Calculated properties

We ran mBEEF on PuF3 (space group P63/mmc) and found that its largest local magnetic moment (spin contribution) is 5.048 μB.
We ran DFT (PBEsol) on O3-lithium chromium oxide (uniaxially strained by -1.6% along [0001]) (remark: not the ground state) and found that its largest local magnetic moment (spin contribution) is 2.805 μB, its E<sub>strained</sub> − E<sub>unstrained</sub> is 1.497 meV per atom and its uniaxial stress (tension positive) is -3.058 GPa. In the lab, unstrained LiCrO2 (R-3m) shows an ordered moment of 2.68 μB (for Cr, give or take 0.13).
When a sheet of NpSO5 (+3.6% biaxial strain in its plane) is calculated with N12, the largest local magnetic moment (spin contribution) is 1.118 μB.
When MnCoSn2 (space group P6/mmm) (spins up-up-down) is calculated with DFT (LDA), the largest local magnetic moment (spin contribution) is 1.958 μB.
When CuZnP<sub>2</sub>O<sub>7</sub> (space group C2/c, No. 15) is calculated with DFT (PBEsol), the largest local magnetic moment (spin contribution) is 0.648 μB and the ΔE relative to the C2 configuration is -2.184 meV per atom.
When CuGeF<sub>4</sub> (space group C2/c, No. 15) (3 GPa) is calculated with DFT (LDA), the largest local magnetic moment (spin contribution) is 0.709 μB.
We ran TASK on Ca2MnS3 (space group C2/m) and found that its largest local magnetic moment (spin contribution) is 4.548 μB.
We ran hybrid DFT (HSE06) on La2MnZnAs2S2 (space group P-4m2) and found that its largest local magnetic moment (spin contribution) is 4.236 μB.